Computed values

DFT (PBEsol) predicts that anatase TiO2 (under uniaxial strain of -1.2% in the [001] direction) (remark: without LO-TO splitting) has a highest Γ-point phonon frequency of 614 cm-1. When unstrained TiO2 (anatase, I41/amd) is measured, the highest zone-centre phonon is 639 cm⁻¹ (powder, Raman).

PET-OMat-S (machine-learned potential) gives AlBNAs in R3m (-2.25% biaxial strain in the (10-10) plane) (remark: without LO-TO splitting) a highest Γ-point phonon frequency of 861 cm-1.

Stillinger-Weber (force field) gives HgZnSSe in R3m (remark: without LO-TO splitting) a highest Γ-point phonon frequency of 425 cm-1.

DFT-LDA gives a sheet of Ga2SeS (remark: without LO-TO splitting) a highest Γ-point phonon frequency of 345 cm-1.

PET-OMat-S (machine-learned potential) predicts that PdNiAuZn in F-43m, cubic (remark: without LO-TO splitting) has a highest Γ-point phonon frequency of 187 cm-1.

MACE-MPA-0 (machine-learned potential) gives InGaPSb in P222_1, orthorhombic (remark: without LO-TO splitting) a highest Γ-point phonon frequency of 301 cm-1.

DFT-LDA predicts that B20 CoGe in P213 (at 15 GPa) (remark: without LO-TO splitting) has a highest Γ-point phonon frequency of 334 cm-1.

PW91 gives rock-salt BaS (under uniaxial strain of +1% in the [110] direction) (remark: without LO-TO splitting) a highest Γ-point phonon frequency of 141 cm-1. When unstrained BaS (Fm-3m) is measured, the highest zone-centre phonon is 150 cm⁻¹ (infrared reflection TO mode).

DFT (PBE) gives Cr3Si-type Nb3Pt (under 8 GPa pressure) (remark: without LO-TO splitting) a highest Γ-point phonon frequency of 281 cm-1.

DFT (PBE) predicts that B1 SrTe (under uniaxial strain of -1.2% in the [001] direction) (remark: without LO-TO splitting) has a highest Γ-point phonon frequency of 122 cm-1.

SevenNet-l3i5 (machine-learned potential) predicts that Hf2ZrTiSe8 in P-42m, tetragonal (remark: without LO-TO splitting) has a highest Γ-point phonon frequency of 263 cm-1.

DFT (PBE) predicts that HfZrO4 in P-4m2 (+2.4% biaxial strain in the (001) plane) (remark: without LO-TO splitting) has a highest Γ-point phonon frequency of 610 cm-1.

MACE-MPA-0 (machine-learned potential) predicts that PbRu2SnO6 in P4/mmm (remark: without LO-TO splitting) has a highest Γ-point phonon frequency of 612 cm-1.

PET-MAD-S 1.6 (machine-learned potential) predicts that Cs2LiSbBr6 in Amm2, orthorhombic (remark: without LO-TO splitting) has a highest Γ-point phonon frequency of 207 cm-1.

MACE-MPA-0 (machine-learned potential) predicts that PbCaRuO4 in I4mm (remark: without LO-TO splitting) has a highest Γ-point phonon frequency of 628 cm-1.

MACE-MPA-0 (machine-learned potential) predicts that MnRh6Co in P-6m2, hexagonal (remark: without LO-TO splitting) has a highest Γ-point phonon frequency of 227 cm-1.

MACE-MPA-0 (machine-learned potential) gives PdPtNi2 in P4mm, tetragonal (remark: without LO-TO splitting) a highest Γ-point phonon frequency of 240 cm-1.

SevenNet-l3i5 (machine-learned potential) predicts that TiSiO4 in P2, monoclinic (under uniaxial strain of -1.5% in the [001] direction) (remark: without LO-TO splitting) has a highest Γ-point phonon frequency of 1102 cm-1.

DFT (PBEsol) gives HfTiO4 in P-4m2, tetragonal (remark: without LO-TO splitting) a highest Γ-point phonon frequency of 691 cm-1.

DFT-LDA predicts that a sheet of PbSe (in-plane εxx = εyy = -2%) (remark: without LO-TO splitting) has a highest Γ-point phonon frequency of 167 cm-1.

PET-OMat-S (machine-learned potential) predicts that Pb3S2Se in Immm (remark: without LO-TO splitting) has a highest Γ-point phonon frequency of 191 cm-1.

PET-MAD-S 1.6 (machine-learned potential) gives B2NP in P3m1, trigonal ((11-20) in-plane biaxial strain of -1%) (remark: without LO-TO splitting) a highest Γ-point phonon frequency of 1028 cm-1.

DFT (r2SCAN) predicts that NaAuO in Cmme, orthorhombic (remark: without LO-TO splitting) has a highest Γ-point phonon frequency of 640 cm-1.

DFT (r2SCAN) predicts that CdHgSSe in R3m, rhombohedral (uniaxial ε_[0001] = -1.5%, ε⊥ = 0) (remark: without LO-TO splitting) has a highest Γ-point phonon frequency of 263 cm-1.

DFT (PBEsol) gives a sheet of ZrNCl (uniaxial ΔL/L0 = -0.75% along the in-plane direction orthogonal to a shortest lattice vector) (remark: without LO-TO splitting) a highest Γ-point phonon frequency of 653 cm-1.

DFT-LDA predicts that NaCrSe2 in R-3m (remark: without LO-TO splitting) has a highest Γ-point phonon frequency of 272 cm-1.

MACE-MPA-0 (machine-learned potential) predicts that Li4VCO6 in C2, monoclinic (remark: without LO-TO splitting) has a highest Γ-point phonon frequency of 1426 cm-1.

PET-OMat-S (machine-learned potential) gives TaNbC in P-3m1, trigonal (remark: without LO-TO splitting) a highest Γ-point phonon frequency of 626 cm-1.

MACE-MPA-0 (machine-learned potential) gives Na2HgSiO4 in C222_1, orthorhombic (remark: without LO-TO splitting) a highest Γ-point phonon frequency of 826 cm-1.

PET-OMat-S (machine-learned potential) predicts that CdGaGeH in P3m1, trigonal (remark: without LO-TO splitting) has a highest Γ-point phonon frequency of 1297 cm-1.

SevenNet-l3i5 (machine-learned potential) predicts that Hf3SnS8 in P-4m2, tetragonal (remark: without LO-TO splitting) has a highest Γ-point phonon frequency of 353 cm-1.

rev-vdW-DF2 gives ZrSiC2 in P-6m2, hexagonal (remark: without LO-TO splitting) a highest Γ-point phonon frequency of 768 cm-1.